{"formula": "ordered Sn0.5Si3Ge2.5C", "sg": "R3m, no. 160", "xc": "PET-OMAD-S (machine-learned potential)", "elastic constant C44 [GPa]": 42.92, "Poisson's ratio (Hill average)": 0.267, "Vickers hardness (empirical estimate) [GPa]": 7.469, "longitudinal speed of sound in a polycrystal [km/s]": 6.030, "transverse speed of sound in a polycrystal [km/s]": 3.399, "elastic Debye temperature [K]": 424.2}
{"formula": "Cs3TaO4", "sg": "Imm2", "xc": "r²SCAN", "volume [Å³ per atom]": 26.3}
{"formula": "FeNi2Se4", "sg": "C2/m, no. 12", "case": "spins up-up-down", "xc": "LDA", "net magnetic moment [μB per atom]": 0.00}
{"formula": "PbAl2ZrO6", "sg": "R32, no. 155", "xc": "r2SCAN+rVV10", "formation energy [eV per atom]": -2.86}
{"formula": "C3H5Br5NNb", "sg": "Pna2_1, no. 33", "xc": "rVV10", "remark": "without LO-TO splitting", "highest zone-center phonon frequency [cm⁻¹]": 3048}
{"formula": "Ta6W5Nb", "sg": "Immm, no. 71", "xc": "GGA-PBEsol", "lowest optical phonon at the zone centre (negative if imaginary) [cm⁻¹]": 115.8}
{"formula": "NiAs-type MgTe", "sg": "P6_3/mmc, no. 194", "xc": "M06-SX", "calculated smallest direct gap [eV]": 3.124, "hole mass (harmonic mean over directions) [m_e]": 0.316, "measured": "MgTe (F-43m): band gap 3.6 eV"}
{"formula": "CoPtNi2Si4", "sg": "Pm, no. 6", "case": "+2% uniaxial strain along [100]", "xc": "GGA-PBEsol", "remark": "doubtful", "energy relative to the unstrained cell [meV/atom]": 2.275}
{"formula": "Cr", "sg": "Im-3m", "xc": "GGA-PBEsol", "volume [Å³ per atom]": 11.1, "measured": "volume 11.99 Å³/atom (diffraction)"}
{"formula": "Ta2NbS4", "sg": "Pm, no. 6", "xc": "optPBE-vdW", "volume [Å³ per atom]": 19.6}
{"formula": "YGaBr6", "sg": "Fm-3m, no. 225", "xc": "LDA", "volume [Å³ per atom]": 35.4}
{"formula": "Cd3S2Se", "sg": "R3m, no. 160", "xc": "r2SCAN+SOC", "volume [Å³ per atom]": 26.5}